Calculated properties

compound	symmetry	case	functional	result	expt.
zirconium germanate	I4₁/amd	-	r²SCAN	shear modulus 89 GPa; Young's modulus 235 GPa	-
BaCaTi2O6	Amm2	(010) surface	r2SCAN+rVV10	surface formation energy 1.40 J/m^2	-
ZnLaCsTe₃	Cmcm	(011) face	r2SCAN+rVV10	surface formation energy 0.39 J/m^2	-
KTbPdO3	C2/m	(001) surface	r²SCAN	surface formation energy 0.45 J/m^2	-
monoclinic MoGd₂O₆	-	(421̄) face	r2SCAN+U	ionization energy 6.33 eV	-
spinel cadmium indate	-	-	r2SCAN+rVV10	formation enthalpy -1.75 eV per atom	-
Y3Ag4Zn4	Immm	-	r²SCAN	shear modulus 26 GPa; Young's modulus 71 GPa	-
Mg₂BaLi₄	I4/mmm	-	r2SCAN+rVV10	shear modulus 8 GPa; Young's modulus 21 GPa	-
AlMgLiSe₃	P2₁	-	DD-r2SCANH with spin-orbit coupling	DD-r2SCANH minimum direct gap minus fundamental gap 0.00 eV	-
CdSr₂As₂	Cmc2₁	-	r²SCAN	formation enthalpy -1.15 eV per atom	-
ordered GaSb₀.₈₇₅As₀.₁₂₅	F4̄3m	-	r2SCAN+rVV10	elongation of the crystal's equilibrium form 1; degree of flatness of the equilibrium particle shape 1; average surface energy of the equilibrium crystal shape 0.712 J/m^2; formation energy E_f of 5 nm NPs -0.067 eV per atom; equilibrium crystal shape (ECS) sphericity Ψ 0.96	-
Sr₂SiSe₄	P2₁/c	-	HSE06	calculated smallest direct gap 3.25 eV	-
VZrO₄	P2/c	-	r2SCANh	calculated band gap 2.14 eV	-
tetradymite (Bi2Te2S)	R-3m	-	optB86b-vdW	calculated band gap 0.24 eV	band gap = 0.22 eV (polycrystal, from the Seebeck coefficient against temperature)
MnCo2Ga3	P4/mmm	-	r²SCAN	mass density 8.52 g/cm^3; E_hull (compound itself excluded from the hull) 51 meV/atom; E_coh 3.71 eV per atom; density of states at the Fermi level 0.44 per eV per atom	-
ordered Mg₀.₂Hg₀.₈Te	I4̄	-	HSE06+D3	calculated band gap 0.76 eV	-